Simulation summary

Compound & Space group & System & Method & Remark & Calculated energy gap [eV] & expt. \\
\hline
Al$_2$Te$_3$ & I4$_1$md, No. 109 & ε = +3.6% along [110], all other strain components zero & hybrid DFT (HSE06) & - & 2.48 & unstrained Al2Te3 (hexagonal, P63mc): band gap 2.3 eV \\
Ba$_2$LaNbO$_6$ & C2/m, No. 12 & uniaxially strained by +3% along [010] & B1WC & - & 4.47 & - \\
BrI & P63/mmc & - & r2SCAN+D3(BJ) & - & 0.00 & - \\
tetragonal zircon BiVO4 & I41/amd & +1.2% biaxial strain in the (001) plane & PBE0 & - & 4.59 & - \\
Ag$_3$Cu$_3$Ga$_2$ & Pmmm, No. 47 & - & hybrid DFT (HSE06) & - & 0.00 & - \\
Pb$_3$Cd$_2$Se$_5$ & R$\bar{3}$m, No. 166 & lattice fixed to that of Pb$_3$Cd$_2$S$_5$ & DFT (PBEsol) & doubtful: the gap is so narrow that the bands may be crossed or inverted & 0.13 & - \\
W2CrMn & Fm-3m & on the lattice of Nb2CrMn & hybrid DFT (HSE06) & - & 0.00 & - \\
ordered NbPd$_2$In$_{0.5}$Ga$_{0.5}$ & Pmmm, No. 47 & sheared by +6.75% between the [001] and [100] axes & DFT-LDA & - & 0.00 & - \\
ε-CoSi & - & ε = +2% along [111], all other strain components zero & MS2 & - & 0.00 & - \\
Pd$_3$ZnO$_6$ & Cmmm, No. 65 & ε = -1.5% along [010], all other strain components zero & PBEsol+DMFT & - & 0.87 & - \\
BaTi$_2$O$_5$ & C2/m, No. 12 & sheared by +2.25% between the [100] and [010] axes & hybrid DFT (HSE06) & doubtful: the cells may differ in a second way, such as a distortion that only some of them made, so their differences needn't come from the stated change & 3.53 & BaTi2O5 (C2): optical gap 3.4 eV (roughly, at an unstated temperature, from the optical absorption edge, on a single crystal) \\
ordered Sr$_{0.5}$Ca$_{0.5}$Te$_2$ & P4/nbm, No. 125 & - & DFT (r2SCAN) & - & 0.42 & - \\
C8H12S4 & P-1 & at 3 GPa & B1WC & - & 2.50 & - \\
GeBi$_4$S$_7$ & Cm, No. 8 & - & hybrid DFT (HSE06) & - & 1.34 & - \\
Fe$_5$B$_2$Ga & I4/mcm, No. 140 & - & DFT (PBEsol) & - & 0.00 & - \\
ScInS$_2$ & R3m, No. 160 & 2 GPa & DFT (PBEsol) & - & 0.00 & - \\
Rb$_2$MnBr$_4$ & I4/mmm, No. 139 & - & PBEsol+DMFT & not the ground state & 3.83 & - \\
LaRuCrSi2 & I-4m2 & - & HSE12s & - & 0.00 & - \\
ZnSnS & P3m1 & - & HSEsol & - & 0.00 & - \\
LiCaCl3 & Cmc21 & - & HSE06+D3(BJ) & - & 6.89 & - \\
PuSi$_2$ & Cmmm, No. 65 & - & hybrid DFT (HSE06) & doubtful: the cell isn't fully relaxed & 0.00 & - \\
KPH & P1, No. 1 & uniaxially strained by -1.5% along [100] & hybrid DFT (HSE06) & - & 2.72 & - \\
SO$_2$ & Aea2, No. 41 & uniaxially strained by -1% along [010] & GW (G0W0@r2SCAN) & - & 7.00 & - \\
Ca$_2$SiS$_4$ & P2$_1$/m, No. 11 & lattice fixed to that of Sr$_2$SiS$_4$ & DFT (PBEsol) & - & 2.53 & - \\